Crystal, Space group, Case, Method, Remark, Result, lab value
tetragonal HfZr2TiO8, #82, "neutral Zr self-interstitial, 24-atom cell, from the pure elements", r²SCAN, doubtful: it includes the strain energy of another functional's geometry, E_f 2.09 eV, -
MgTe, -, "thin (10-10)-oriented layer, about 12 Å thick, with Se for the outermost Te", LAK, -, ionisation energy 6.14 eV, -
NbMo, Cmmm, "(100) surface, 12.8 Å film", PET-OMat-S (machine-learned potential), -, surface energy σ 2.84 J/m^2, -
hexagonal diamond Si(10-11) surface, #194, "10.3 Å film, hydrogen-capped", HSE06@PBE, -, computed energy gap 1.52 eV, "bulk Si (4-layer polytype, P63/mmc): band gap 1.2 eV (optical transmission)"
triclinic SnSi6C, #1, "Al atom occupying a Sn lattice site, 1 in 4", r²SCAN, -, computed ε(lowest unoccupied) − ε(highest occupied) 0.000 eV, -
rhombohedral ZnGeN2(11-20) surface, #160, 6.4 Å film, GGA-PBE, -, surface energy σ 1.08 J/m^2, -
HfZrSi2, Pmc21, "(010) surface, 10.6 Å film", GGA-PBE, -, work function φ 3.87 eV, -
monoclinic GeBiTe2(110) surface, #10, 9.2 Å film, GGA-PBEsol, -, surface energy σ 0.24 J/m^2, -
trigonal ordered Sn0.5Si0.5C(11-20) surface, #156, 8.4 Å film, PBE0@PBE, -, computed energy gap 1.68 eV, -
Cu3InGa2S3Se3, P31m, -, GGA-PBEsol, -, mass per unit volume 5.132 g/cc; mean nearest-neighbour (NN) spacing 2.329 angstrom; unit-cell parameter a 6.759 angstrom; c-axis length 6.363 angstrom; avg. distance from In to its 4 NNs 2.604 angstrom; avg. distance from Ga to its 4 NNs 2.382 angstrom, -
V2Cl2FBr3, -, sheet, r2SCAN+rVV10, -, largest atomic spin magnetic moment 1.555 μB, -
wurtzite AlP(11-20) surface, #186, 15.5 Å film, GGA-PBE, -, surface energy σ 0.82 J/m^2, -
monoclinic GaBAl6N8, #6, -, GGA-PBEsol, -, computed energy gap 3.74 eV, -
orthorhombic ordered Sn0.5Si0.5O2, #65, -, GGA-PBEsol, -, unit-cell parameter a 6.271 angstrom; lattice constant b 6.433 angstrom; c-axis length 2.953 angstrom; mass per unit volume 5.877 g/cc; mean nearest-neighbour (NN) spacing 1.838 angstrom; avg. distance from Si to its 6 NNs 1.830 angstrom, -
tetragonal Mg3H2Cl4, #139, -, PET-OMat-S (machine-learned potential), -, lowest optical-branch frequency at the BZ center (negative for an imaginary mode) 49.84 cm⁻¹, -
Cs2IBr, P4/mmm, "Se substituting for Br, 1 in 8", GGA-PBEsol, doubtful, largest atomic spin magnetic moment 0.488 μB, -